Formula & Symmetry & System & experimental value & Theory & Remark & Result \\
\hline
TiMoZrC & P63mc & - & - & DFT-PBE & - & D(E) averaged from about 0.2 eV below to about 0.2 eV above EF 1.150 states/eV per atom \\
titanium trialuminide & Cmmm & - & - & DFT-PBEsol & - & D(E) averaged from about 0.2 eV below to about 0.2 eV above EF 0.548 states/eV per atom; Fermi-surface average of vF 4.463 10⁵ m/s; Drude plasma energy ħω_p averaged over directions 5.318 eV; (ρλ)_avg over directions 11.27 10⁻¹⁶ Ω m² \\
cubic niobium-tin & - & +1.5% biaxial strain in the (001) plane & - & SCAN & - & D(E) averaged from about 0.2 eV below to about 0.2 eV above EF 1.192 states/eV per atom \\
TiWPtCu & P4mm & - & - & DFT-PBEsol & - & D(E) averaged from about 0.2 eV below to about 0.2 eV above EF 1.007 states/eV per atom; Fermi-surface average of vF 2.171 10⁵ m/s; Drude plasma energy ħω_p averaged over directions 3.479 eV; ωp (basal plane) 3.768 eV; c-axis Drude plasma frequency 2.814 eV; (ρλ)_avg over directions 10.29 10⁻¹⁶ Ω m² \\
Cu2Pt & P-3m1 & - & - & optB88-vdW & - & D(E) averaged from about 0.2 eV below to about 0.2 eV above EF 0.354 states/eV per atom; Fermi-surface average of vF 8.435 10⁵ m/s; Drude plasma energy ħω_p averaged over directions 7.148 eV; ωp (basal plane) 7.632 eV; c-axis Drude plasma frequency 6.066 eV; (ρλ)_avg over directions 8.340 10⁻¹⁶ Ω m² \\
B2 RuSc & Pm-3m & - & - & DFT-r2SCAN & - & D(E) averaged from about 0.2 eV below to about 0.2 eV above EF 0.828 states/eV per atom; Fermi-surface average of vF 5.728 10⁵ m/s \\
Ni2Si2Y & I4/mmm & - & - & DFT-r2SCAN & - & D(E) averaged from about 0.2 eV below to about 0.2 eV above EF 0.582 states/eV per atom; Drude plasma energy ħω_p averaged over directions 5.067 eV; ωp (basal plane) 4.586 eV; c-axis Drude plasma frequency 5.912 eV; (ρλ)_avg over directions 10.39 10⁻¹⁶ Ω m²; ρ0λ within the basal plane 11.76 10⁻¹⁶ Ω m² \\
LaRh2B2C & I4/mmm & - & - & DFT-r2SCAN & - & D(E) averaged from about 0.2 eV below to about 0.2 eV above EF 0.338 states/eV per atom \\
VB & Cmcm & on the lattice of NiB & - & DFT-r2SCAN & - & D(E) averaged from about 0.2 eV below to about 0.2 eV above EF 0.233 states/eV per atom; Fermi-surface average of vF 3.898 10⁵ m/s; Drude plasma energy ħω_p averaged over directions 4.000 eV; (ρλ)_avg over directions 14.68 10⁻¹⁶ Ω m² \\
B2 AgCd & - & - & - & DFT (LDA) & - & D(E) averaged from about 0.2 eV below to about 0.2 eV above EF 0.251 states/eV per atom; Fermi-surface average of vF 15.64 10⁵ m/s; Drude plasma energy ħω_p averaged over directions 9.494 eV; (ρλ)_avg over directions 8.670 10⁻¹⁶ Ω m² \\
beta′-AgMg & - & at 10 GPa & - & DFT-r2SCAN & - & D(E) averaged from about 0.2 eV below to about 0.2 eV above EF 0.256 states/eV per atom; Fermi-surface average of vF 13.61 10⁵ m/s; Drude plasma energy ħω_p averaged over directions 8.943 eV; (ρλ)_avg over directions 8.779 10⁻¹⁶ Ω m² \\
Ag & Fm-3m & -1.5% biaxial strain in the (001) plane & unstrained Ag (Fm-3m): plasma energy = 9.1 eV (Drude model parameter), plasma energy = 9.2 eV (Drude fit with constant interband permittivity), plasma energy = 9.01 eV & DFT-r2SCAN & - & D(E) averaged from about 0.2 eV below to about 0.2 eV above EF 0.256 states/eV per atom; Fermi-surface average of vF 14.70 10⁵ m/s; Drude plasma energy ħω_p averaged over directions 9.383 eV; ωp (basal plane) 9.380 eV; c-axis Drude plasma frequency 9.390 eV; (ρλ)_avg over directions 8.439 10⁻¹⁶ Ω m² \\
Cu3Sn & P63/mmc & - & - & DFT-PBEsol & - & D(E) averaged from about 0.2 eV below to about 0.2 eV above EF 0.257 states/eV per atom \\
rhombohedral Sb & R-3m & at 0.5 GPa & - & DFT-r2SCAN & doubtful & D(E) averaged from about 0.2 eV below to about 0.2 eV above EF 0.094 states/eV per atom \\
HfRhCoAl & P4mm & - & - & WC & - & D(E) averaged from about 0.2 eV below to about 0.2 eV above EF 0.528 states/eV per atom; Fermi-surface average of vF 3.611 10⁵ m/s \\
A15 Zr3Au & Pm-3n & - & - & r2SCAN+SOC & - & D(E) averaged from about 0.2 eV below to about 0.2 eV above EF 0.924 states/eV per atom \\
AsCa3Ge & Pm-3m & - & - & DFT-r2SCAN & - & D(E) averaged from about 0.2 eV below to about 0.2 eV above EF 0.889 states/eV per atom; arithmetic mean of the Voigt and Reuss shear moduli 21.31 GPa; aggregate Young's modulus Y (VRH) 53.23 GPa; c11 85.54 GPa; c12 10.23 GPa; c44 14.28 GPa \\
fcc gold & - & - & shear modulus = 27 GPa, Young's modulus = 79 GPa (fcc, 293 K, annealed), C11 = 192.9 GPa (single crystal), C12 = 163.8 GPa (fcc, single crystal, 298 K) & DFT (LDA) & - & D(E) averaged from about 0.2 eV below to about 0.2 eV above EF 0.282 states/eV per atom; Fermi-surface average of vF 13.43 10⁵ m/s; arithmetic mean of the Voigt and Reuss shear moduli 26.58 GPa; aggregate Young's modulus Y (VRH) 76.23 GPa; c11 212.7 GPa; c12 183.4 GPa \\
TiNi2Sn & Fm-3m & at 2 GPa & - & LDA (VWN)+SOC & - & D(E) averaged from about 0.2 eV below to about 0.2 eV above EF 0.645 states/eV per atom; Fermi-surface average of vF 3.131 10⁵ m/s \\
Ga2LiRu & Fm-3m & - & - & DFT (LDA) & - & D(E) averaged from about 0.2 eV below to about 0.2 eV above EF 0.400 states/eV per atom; Fermi-surface average of vF 7.325 10⁵ m/s \\
C3MoW2 & P-6m2 & - & - & DFT-r2SCAN & - & D(E) averaged from about 0.2 eV below to about 0.2 eV above EF 0.163 states/eV per atom; arithmetic mean of the Voigt and Reuss shear moduli 277.5 GPa; aggregate Young's modulus Y (VRH) 672.8 GPa; c11 696.3 GPa; c12 240.2 GPa; c13 174.3 GPa \\
ordered Ta0.5Nb0.5Ge & P-6m2 & - & - & DFT-PBE & - & D(E) averaged from about 0.2 eV below to about 0.2 eV above EF 0.896 states/eV per atom; Fermi-surface average of vF 3.680 10⁵ m/s \\
NbNiRuSi2 & I-4m2 & on the lattice of ZrRuNiSi2 & - & WC & - & D(E) averaged from about 0.2 eV below to about 0.2 eV above EF 0.569 states/eV per atom \\
Al2Ta & Fmmm & on the lattice of TaW2 & - & DFT (LDA) & - & D(E) averaged from about 0.2 eV below to about 0.2 eV above EF 0.491 states/eV per atom; Fermi-surface average of vF 6.865 10⁵ m/s \\
fcc iridium & - & - & shear modulus = 210 GPa (fcc, 298 K, annealed), Young's modulus = 510 GPa (in tension), C11 = 600 GPa (fcc, 298 K, adiabatic), C12 = 242 GPa (single crystal, 300 K) & DFT-r2SCAN & - & D(E) averaged from about 0.2 eV below to about 0.2 eV above EF 0.888 states/eV per atom; Fermi-surface average of vF 8.115 10⁵ m/s; arithmetic mean of the Voigt and Reuss shear moduli 243.5 GPa; aggregate Young's modulus Y (VRH) 601.2 GPa; c11 638.7 GPa; c12 247.0 GPa \\
AuRu & P-6m2 & - & - & PBE+SOC & - & D(E) averaged from about 0.2 eV below to about 0.2 eV above EF 1.528 states/eV per atom; Fermi-surface average of vF 3.155 10⁵ m/s \\
B2 YZn & Pm-3m & -1% biaxial strain in the (001) plane & - & DFT-PBEsol & - & D(E) averaged from about 0.2 eV below to about 0.2 eV above EF 1.137 states/eV per atom; Fermi-surface average of vF 2.870 10⁵ m/s; Drude plasma energy ħω_p averaged over directions 4.095 eV; ωp (basal plane) 3.944 eV; c-axis Drude plasma frequency 4.383 eV; (ρλ)_avg over directions 10.69 10⁻¹⁶ Ω m² \\
AgGaRuTi & I-4m2 & - & - & DFT-PBEsol & - & D(E) averaged from about 0.2 eV below to about 0.2 eV above EF 0.612 states/eV per atom; Fermi-surface average of vF 3.733 10⁵ m/s; arithmetic mean of the Voigt and Reuss shear moduli 34.32 GPa; aggregate Young's modulus Y (VRH) 96.70 GPa; c11 207.3 GPa; c12 197.0 GPa \\
LaPt5 & P6/mmm & - & - & DFT (LDA) & - & D(E) averaged from about 0.2 eV below to about 0.2 eV above EF 0.701 states/eV per atom \\
rocksalt yttrium arsenide & Fm-3m & -4.5% biaxial strain in the (001) plane, other dimensions held & - & optB86b-vdW & - & D(E) averaged from about 0.2 eV below to about 0.2 eV above EF 0.117 states/eV per atom; E(ε) − E(0) 78.53 meV atom⁻¹; mean in-plane normal stress in the tension-positive convention -13.03 GPa \\
hcp Re & P63/mmc & at 6 GPa & - & LAK & - & D(E) averaged from about 0.2 eV below to about 0.2 eV above EF 0.752 states/eV per atom; Fermi-surface average of vF 5.770 10⁵ m/s \\
CsCl-type RuTi & - & - & - & DFT-PBE & - & D(E) averaged from about 0.2 eV below to about 0.2 eV above EF 0.255 states/eV per atom; Fermi-surface average of vF 7.328 10⁵ m/s; Drude plasma energy ħω_p averaged over directions 4.973 eV; (ρλ)_avg over directions 14.47 10⁻¹⁶ Ω m² \\